* orthorhombic AlV2 (space group Cmcm, no. 63), (010) plane strained biaxially by +2%: PET-MAD-S 1.6 (machine-learned potential) E(ε) − E(0) 4.690 meV atom⁻¹, average of the two in-plane principal stresses (tension taken as positive) 2.749 GPa
* D019 Co3W: PET-OMat-S (machine-learned potential) (remark: without LO-TO splitting) highest-frequency Γ mode without LO–TO splitting 298 cm⁻¹
* trigonal Al6P3AsSb2 (space group P3m1, no. 156), ε_[0001] = +1%, uniaxial: LC-ωPBE calculated bandgap 5.24 eV
* ZnCdSSe (space group Cm), at 0.5 GPa: DFT (r2SCAN) a-axis length 15.08 angstrom, cell length b 4.037 angstrom, c-axis length 7.070 angstrom, ρ 5.037 g/cc, mean NN distance 2.417 angstrom, smallest first-neighbour distance of selenium 2.453 angstrom
* delafossite ScCuO2 (space group R-3m): DFT (PBEsol) calculated bandgap 2.21 eV; vs experiment: optical gap = 3.88 eV (3-layer polytype, powder, UV-vis absorption spectra)
* triclinic Sb3AsNb4O16 (space group P1, no. 1): hybrid DFT (HSE06) (remark: without LO-TO splitting) highest-frequency Γ mode without LO–TO splitting 942 cm⁻¹
* tetragonal SnAl4 (space group I4/m, no. 87): mBEEF calculated bandgap 0.00 eV
* CsH2N (space group Cm), +2% biaxial strain in the (100) plane: DFT (r2SCAN) ε(0) 31.1
* rhombohedral MnCaSi2O6 (space group R-3, no. 148): DFT (r2SCAN) maximum site-projected spin moment 4.446 μ_B
* rhombohedral Sn2Pb2S3Se (space group R-3m, no. 166), ε_[0001] = -4.5%, uniaxial: optPBE-vdW E(ε) − E(0) 8.631 meV atom⁻¹, uniaxial tensile stress (negative in compression) -2.117 GPa
* rhombohedral GaInMgO4 (space group R3m, no. 160), (0001) plane strained biaxially by -2%: MS2 calculated bandgap 2.46 eV
* triclinic GePb2Si2C4Sn (space group P1, no. 1), +1% [001] uniaxial strain, lateral dimensions fixed: PET-MAD-S 1.6 (machine-learned potential) (remark: without LO-TO splitting) highest-frequency Γ mode without LO–TO splitting 720 cm⁻¹